DFT results

chalcopyrite AgInS2 / HSE06 hybrid DFT / calculated widest gap in the density of states around E_F 1.496 eV / calculated gap between the highest occupied and lowest unoccupied levels 1.496 eV; vs measured: band gap 1.87 eV (300 K)